Formula  Space group  System  Theory  Remark  Result  expt.
diamond cubic Si  -  -  GW (G₀W₀@PBE)  -  theoretical band gap 1.11 eV  band gap 1.1 eV (diamond structure, 0 K)
TiTaW2  P4mm, No. 99  -  MACE-MPA-0 (machine-learned potential)  -  lowest optical phonon frequency at Γ (imaginary shown as negative) 111.2 cm-1  -
InGaAlP3  P3m1, No. 156  -  r²SCAN+D3(BJ)  -  second-order elastic constant C13 44.57 GPa; second-order elastic constant C33 170.3 GPa; second-order elastic constant C44 40.19 GPa; ν_H 0.269; Vickers hardness H_V from an empirical formula 6.928 GPa; longitudinal sound velocity v_l (polycrystalline) 6.148 km s⁻¹  -
SrGa4  I4/mmm, No. 139  -  revPBE+SOC  -  near-Fermi-level density of states (DOS, window half-width ≈ 0.2 eV) 0.223 states/eV per atom  -
β-BaCu2S2  -  -  DFT (PBE)  -  electron band mass 0.24 m0  -
YP6  Pm-3m, No. 221  -  DFT-LDA  -  E_f 0.87 eV atom⁻¹  -
ZrTaGe2  P4/mmm  -  DFT (r2SCAN)  -  second-order elastic constant C13 43.01 GPa; second-order elastic constant C33 334.7 GPa; second-order elastic constant C44 38.42 GPa; unscreened plasma energy averaged over polarisation directions 4.425 eV; unscreened plasma energy in the basal plane 4.239 eV; unscreened plasma frequency along c 4.777 eV  -
Cs2AgSbCl6 double perovskite  Fm-3m  -  DFT (PBEsol)  -  lowest optical phonon frequency at Γ (imaginary shown as negative) 18.60 cm-1  -
NiCu2Al  P2/m, No. 10  -  DFT (PBE)  -  polycrystalline transverse sound velocity 2.586 km s⁻¹; elastic Debye temperature θ_D 375.9 K  -
galena (PbS)  Fm-3m, No. 225  +3.6% biaxial strain in the (001) plane  GW (G₀W₀@PBE)  -  theoretical direct gap E_g,dir 0.914 eV  unstrained PbS (rocksalt, Fm-3m): smallest direct gap 0.41 eV (300 K, direct)
L12 Ni3Ge  Pm-3m, No. 221  -  DFT (r2SCAN)  without LO-TO splitting  ω_max(Γ) 297 cm-1  -
B3 ZnO  -  -  RPBE  -  cell volume per atom 12.8 Å^3/atom  ZnO (P63mc): volume 11.90 Å³/atom (293 K, diffraction)